RbVBr3 (P63cm): theory against experiment

Volume
- calculated, r²SCAN+U+rVV10: 29.62 Å³/atom
- expt.: 29.30 Å³/atom (diffraction)